DFT results

| Formula | Space group | System | observed | Method | Remark | Result |
|---|---|---|---|---|---|---|
| Na4TlI5 | Immm | - | - | PBEsol | - | lowest optical phonon at the zone centre (negative if imaginary) 24.04 cm⁻¹; mean electronic relative permittivity 4.082; long-wavelength refractive index (mean over directions) 2.020 |
| Mo2WAl | P4/mmm | on the lattice of Ti2WAl | - | PBEsol | - | density of states within about 0.2 eV of the Fermi level 1.252 states/eV per atom; mean Fermi velocity 2.628 10⁵ m/s |
| WSc2Ba3O9 | #164 | - | - | PET-OMat-S+D3(BJ) (machine-learned potential) | - | shear modulus (Hill average) 82.09 GPa; Young's modulus (Hill average) 203.8 GPa; elastic constant C11 242.1 GPa; elastic constant C12 77.32 GPa; elastic constant C13 73.34 GPa; elastic constant C33 248.9 GPa |
| MgTe | P42/mnm | at 1 GPa | MgTe (phase not stated) at ambient pressure: band gap = 3.49 eV | HSE06 | - | calculated band gap 3.38 eV |
| InGaS2 | C2/c | - | - | LDA | - | calculated smallest direct gap 0.554 eV |
| Zn4SeS2Te | #8 | uniaxial strain ∥ [100]: +1.2% | - | PET-OMat-S (machine-learned potential) | without LO-TO splitting | highest zone-center phonon frequency 276 cm-1 |
| AgSc2Au | Fm-3m | - | - | LDA | - | volume 18.4 Å³/atom |
| GaNb2C MAX phase | #194 | (11-20) plane strained biaxially by +2.4% | - | r2SCAN | - | density of states within about 0.2 eV of the Fermi level 0.438 states/eV per atom; energy relative to the unstrained cell 17.82 meV/atom; mean in-plane stress, positive in tension 8.009 GPa |
| BiSn2In2Sb | #115 | - | - | r2SCAN | doubtful: the cells may differ in a second way, such as a distortion that only some of them made, so their differences needn't come from the stated change | highest zone-centre vibration of the computed cell 106.0 cm⁻¹ |
| NbTaHf2Ge2 | #115 | - | - | HSE06 | without LO-TO splitting | highest zone-center phonon frequency 284 cm-1 |
| CdNaKTe2 | #119 | at the lattice parameters of KNaHgTe2 | - | HSE12 | - | calculated smallest direct gap 2.003 eV |
| LaKSSe | #160 | - | - | r²SCAN+SOC | doubtful: it includes the strain energy of another functional's geometry | formation energy -2.16 eV/atom |
| AlIn4As3Sb2 | #160 | (0001) plane strained biaxially by +0.75% | - | r2SCAN | - | volume 30.3 Å³/atom |
| cinnabar (HgS) | P3221 | - | volume = 23.55 Å³/atom (diffraction) | vdW-DF-C09 | - | volume 21.8 Å³/atom |
| InHfSe | #129 | - | - | r2SCAN | - | phonon-limited resistivity at 300 K 21.9 μΩ cm |
| VMoSi3Ge | Cm | - | - | PET-MAD-S 1.6 (machine-learned potential) | without LO-TO splitting | highest zone-center phonon frequency 401 cm-1 |